Calculations on Hf5TaRu6 (Immm) with HSE06 hybrid DFT yield a calculated band gap of 0.00 eV.

With r2SCAN meta-GGA, we obtain for ordered Hf<sub>0.5</sub>Zr<sub>0.5</sub>AsS (Imm2, orthorhombic) a calculated band gap of 0.00 eV.

Calculations on the (100) surface of Rh<sub>2</sub>O<sub>3</sub>(II) (3.6 Å thick layer) with HSE06 hybrid DFT yield a calculated band gap of 1.80 eV. In the lab, bulk Rh2O3 (I, R-3c) shows a band gap of 1.4 eV.

Calculations on the MgLa<sub>2</sub>Y(100) surface (I-4m2, tetragonal) (4.9 Å thick layer) with vdW-DF-cx yield a calculated band gap of 0.00 eV.

With r2SCAN meta-GGA, we obtain for the BaMgAuGa<sub>2</sub>(100) surface (Imm2, orthorhombic) (6.7 Å thick layer) a calculated band gap of 0.00 eV.

Calculations on ZnCdHg<sub>4</sub>Se<sub>2</sub>Te<sub>4</sub> (C2, monoclinic) with AM05 yield a calculated band gap of 1.20 eV.

With HSE06 hybrid DFT, we obtain for the (110) surface of SrPb2F6 (Immm) (10.1 Å film) a calculated band gap of 5.75 eV.

With HSE06+D3(BJ), we obtain for a 2D slab of CuRuBr<sub>6</sub> (C2/m, monoclinic) (1L nanosheet) a calculated band gap of 1.16 eV.

With PBEsol+DMFT, we obtain for CoCuSn2 (P-6m2) a calculated band gap of 0.00 eV.

With r2SCAN meta-GGA, we obtain for the (110) surface of RbKAu2 (Amm2) (10.0 Å film) a calculated band gap of 0.81 eV.

Calculations on the ScCr<sub>2</sub>Te<sub>4</sub>(010) surface (C2/m, monoclinic) (9.9 Å thick layer) with HSE12s yield a calculated band gap of 0.00 eV.

Calculations on Ga<sub>4</sub>Al<sub>2</sub>PBi<sub>5</sub> (R3, rhombohedral) with HSE06 hybrid DFT yield a calculated band gap of 0.00 eV.

With optB88-vdW, we obtain for a sheet of ZrSnSe4 (Pmn21) (1 layer) a calculated band gap of 0.00 eV.

Calculations on the SrCuNiP<sub>2</sub>(100) surface (I-4m2, tetragonal) (12.0 Å thick layer) with HSEsol yield a calculated band gap of 0.00 eV.

Calculations on the La<sub>4</sub>In<sub>3</sub>(10-10) surface (R-3, rhombohedral) (8.4 Å thick layer) with BEEF-vdW yield a calculated band gap of 0.00 eV.

Calculations on the Hf<sub>2</sub>TaNi(110) surface (P4/mmm, tetragonal) (8.8 Å thick layer) with DFT (PBEsol) yield a calculated band gap of 0.00 eV.

Calculations on the (10-10) surface of Ti3ZnN (P63/mmc) (14.7 Å film) with HSE06 hybrid DFT yield a calculated band gap of 0.00 eV.

With HSE06 hybrid DFT, we obtain for the (001) surface of Cr4SnS8 (F-43m) (15.0 Å film) (remark: doubtful) a calculated band gap of 0.48 eV.

With HSE06 hybrid DFT, we obtain for the In<sub>2</sub>TeS<sub>4</sub>(100) surface (I4/m, tetragonal) (3.6 Å thick layer) (remark: doubtful: the run may have ended in a false, metastable or unconverged electronic or spin state) a calculated band gap of 0.00 eV.

Calculations on the SrTiO<sub>3</sub>(100) surface (P2<sub>1</sub>/m, monoclinic) (10.8 Å thick layer) with HSE06 hybrid DFT yield a calculated band gap of 4.81 eV. Experiment gives bulk SrTiO3 (perovskite) a band gap of 3.2 eV (indirect, approximate).

With r2SCAN meta-GGA, we obtain for Ag<sub>3</sub>Ga<sub>2</sub> (R-3, rhombohedral) a calculated band gap of 0.00 eV.

With DFT (PBEsol), we obtain for the Ti<sub>2</sub>In<sub>5</sub>(100) surface (P4/mbm, tetragonal) (5.0 Å thick layer) a calculated band gap of 0.00 eV. In the lab, bulk Ti2In5 (P4/mbm) shows a band gap of 0 eV (metallic, no gap).

With HSE06 hybrid DFT, we obtain for the RbAlO<sub>2</sub>(110) surface (I-42d, tetragonal) (4.0 Å thick layer) a calculated band gap of 3.86 eV.

Calculations on the (010) surface of PbSnSSe (Cm) (6.3 Å film) with HISS yield a calculated band gap of 1.15 eV.